First-principles data

Hf2TiVO8 [Pm], indium dopant on a hafnium site (In_Hf) (site 1 of 2), 1-in-4 replacement; r²SCAN+rVV10; calculated widest gap in the density of states around EF 2.272 eV; calculated occupied-unoccupied gap 0.319 eV
BN [P-6m2], neutral interstitial oxygen atom (O_i), 36 atoms per supercell; r²SCAN+rVV10; calculated widest gap in the density of states around EF 3.672 eV; calculated occupied-unoccupied gap 3.672 eV [experiment: undoped BN (P-6m2): optical gap = 6.04 eV (deep-UV cryogenic micro-photoluminescence of the exciton)]
Bi3Sb3Se4Te5 [P1]; r²SCAN+D3(BJ); calculated widest gap in the density of states around EF 0.497 eV; calculated occupied-unoccupied gap 0.497 eV
Ga4Al2P3As3 [Cm], neutral phosphorus vacancy defect (Vac_P) (site 1 of 3), 36 atoms per supercell; WC; calculated widest gap in the density of states around EF 0.328 eV; calculated occupied-unoccupied gap 0.000 eV
GaAl5As6 [Pmm2]; PBE+D3(BJ); calculated widest gap in the density of states around EF 1.399 eV; calculated occupied-unoccupied gap 1.399 eV
Na3HfF8 [Cmcm], neutral fluorine vacancy defect (Vac_F) (next to 2 F and 4 Na), 24 atoms per supercell; AM05; calculated widest gap in the density of states around EF 5.642 eV; calculated occupied-unoccupied gap 0.469 eV
Ge7Si5 [Cm]; PBEsol; calculated widest gap in the density of states around EF 0.435 eV; calculated occupied-unoccupied gap 0.435 eV
CoAlO3 [R-3], indium dopant on an aluminum site (In_Al), 1-in-8 replacement; PBEsol0; calculated widest gap in the density of states around EF 4.935 eV; calculated occupied-unoccupied gap 4.935 eV
GeTe, freestanding sheet; BLYP; calculated widest gap in the density of states around EF 0.705 eV; calculated occupied-unoccupied gap 0.705 eV
ordered Ge0.875Si0.125 [C2/m]; mBJ; calculated widest gap in the density of states around EF 0.871 eV; calculated occupied-unoccupied gap 0.871 eV
CuAu-ordered Ga0.5Al0.5N [P-4m2], magnesium dopant on an aluminum site (Mg_Al), 1-in-8 replacement; PBE; calculated widest gap in the density of states around EF 2.562 eV; calculated occupied-unoccupied gap 0.000 eV
AlNbO4 [Pnc2]; PBE; calculated widest gap in the density of states around EF 3.123 eV; calculated occupied-unoccupied gap 3.123 eV
4H-SiC; PBEsol; calculated widest gap in the density of states around EF 2.110 eV; calculated occupied-unoccupied gap 2.110 eV [experiment: band gap = 3.3 eV (4H, approximate)]
wurtzite CdSe, magnesium dopant on a cadmium site (Mg_Cd), 1-in-18 replacement; HSEsol; calculated widest gap in the density of states around EF 1.536 eV; calculated occupied-unoccupied gap 1.536 eV [experiment: undoped CdSe (P63mc): band gap = 1.7 eV (300 K)]
Pb3ZrTi2O9 [P4mm], neutral Ti vacancy (site 1 of 2), 30-atom cell; LDA (remark: doubtful: the moment doesn't fit the electron count, so bands are partly filled on this k-mesh); calculated widest gap in the density of states around EF 1.314 eV; calculated occupied-unoccupied gap 0.000 eV
ordered In0.25Ga0.75S [P3m1]; PBE+D3(BJ); calculated widest gap in the density of states around EF 1.280 eV; calculated occupied-unoccupied gap 1.280 eV